Computed values

Formula	Symmetry	System	Theory	Remark	Result	lab value
CuPt-ordered In0.5Ga0.5P	#160	uniaxially strained by +1% along [0001]	PW91	-	atomic volume 24 Å^3/atom	-
Hf3NbFe8	P3m1	spins ferromagnetic	r²SCAN	-	magnetic moment 1.3 μB/atom	-
GeSn5N8	Pm	-	HSE06@PBE	-	calculated Eg^dir 1.426 eV	-
Ge3 Sr1 Zn6 Zr1	#174	-	PBEsol	-	ΔEf -0.3 eV/atom	-
GeSiO4	P21212	+2.4% biaxial strain in the (100) plane	PBEsol	-	wavenumber of the lowest-lying optical phonon at the Brillouin zone centre (negative if imaginary) 227.0 1/cm; ⟨ε∞⟩ 4.101; long-wavelength index of refraction (isotropic average) 2.025	-
Ga1 In1 P1 Sb1	#160	uniaxially strained by +1.5% along [0001]	PBEsol	-	cell length a 4.195 Å; lattice parameter c 21.45 Å; density 5.142 g/cm3; average nearest-neighbor distance 2.560 Å; min. In–1NN distance 2.548 Å; distance from indium to the furthest atom in its first coordination sphere 2.734 Å	-
Ag1 Co1 Cr1 Fe1	#216	same cell size and shape as CrFeCoZn	LDA	doubtful	near-Fermi-level density of states (DOS, window half-width ≈ 0.2 eV) 1.388 states/eV per atom; avg. Fermi velocity vF 2.018 10⁵ m/s; DOS spin polarization near EF -33.01 %	-
PbSiF6	R-3	+1% biaxial strain in the (10-10) plane	SevenNet-0 (machine-learned potential)	-	atomic volume 16 Å^3/atom	-
wurtzite GaP	P63mc	-	LDA	-	harmonic average of the effective mass of holes over crystal directions 0.249 m_0; shear modulus (VRH average) 52.23 GPa; Young's modulus (Voigt–Reuss–Hill average) 131.8 GPa; c11 168.7 GPa; c12 61.36 GPa	GaP (F-43m): hole mass 0.67 m_e (300 K), shear modulus 55.3 GPa (isotropic average of measured elastic constants), Young's modulus 142 GPa
ordered InSb0.25As0.75	#215	-	PBEsol	-	atomic volume 30 Å^3/atom	-
Co1 Mn1	#221	(111)-plane biaxial strain: +3%	LDA	-	atomic volume 11 Å^3/atom	-
O9 Sn2 Sr3 Zr1	#164	-	PBE0	-	calculated band gap Eg 5.2 eV	-
In1 P1	-	-	GFN1-xTB (tight binding)	-	bulk modulus B 68 GPa	bulk modulus 72.47 GPa
w-BN	#186	(0001)-plane biaxial strain: +2%	PBE	without LO-TO splitting	ω_max(Γ) 1090 1/cm	unstrained BN (hexagonal, AA' stacking, P63/mmc): highest zone-centre phonon 1366 cm⁻¹ (Raman spectroscopy)
Be1 Cd3 O4	#156	-	PBE	doubtful: it includes the strain energy of another functional's geometry	ΔEf -1.2 eV/atom	-
ordered Hf0.75Zr0.25O2	#38	-	PBE	-	ΔEf -3.5 eV/atom	-